Simulation summary

Ti3Co5 (Cmmm), +1% uniaxial strain along [001] by PBEsol → longest Co bond length in the first coordination shell 2.770 Å, average lateral strain -0.335 %
CoAl2 (#139) by EAM (force field) (remark: doubtful: it relaxed to a cell whose proportions differ from the given one's by over 8%) → cell volume per atom 15.2 Å³ per atom
stannite Cu2HgGeS4, -3% biaxial strain in the (110) plane by r2SCAN → strain energy 15.51 meV atom⁻¹, mean in-plane stress σ∥ (positive = tensile) -4.234 GPa
Cu3Ag3In2 (#166), +1.5% biaxial strain in the (10-10) plane by r2SCAN → mean in-plane stress σ∥ (positive = tensile) 0.737 GPa
Sr2WTiO6 (#12) by SevenNet-l3i5 (machine-learned potential) → Hill shear modulus 41.13 GPa, modulus of elasticity (Hill average) 113.1 GPa, ν (Hill average) 0.375, aggregate compressional wave velocity VP 5.642 km/s, transverse sound velocity vt of the polycrystalline aggregate 2.526 km/s, Debye temperature (elastic) 361.2 K
MoPF6 (#148) by PBEsol → ΔEf -1.94 eV per atom
BaS (#186) by PET-OMat-S (machine-learned potential) → cell volume per atom 39.9 Å³ per atom; vs experimental value: BaS (Fm-3m): volume 32.58 Å³/atom (diffraction)
GaAl2N3 (Imm2) by B3LYP → computed bandgap energy 5.11 eV; vs experimental value: GaAl2N3 (alloy, P63mc): band gap 4.87 eV (film, optical transmittance and reflectance)
C4H4I2HgN2 (C2/c), on the lattice of C4H4Br2HgN2 by rVV10 → average electron effective mass 1.01 mₑ
C4H6O2 (P21/c), at 3 GPa by rVV10 → computed bandgap energy 4.62 eV
Sc4CoCu3 (#123) by LDA (remark: doubtful) → largest atomic spin magnetic moment 0.000 Bohr magnetons
Fe2Pt5Ni3 (#12), -1% uniaxial strain along [010] by MACE-MPA-0 (machine-learned potential) → strain energy 0.531 meV atom⁻¹, uniaxial stress σ (positive in tension) -1.238 GPa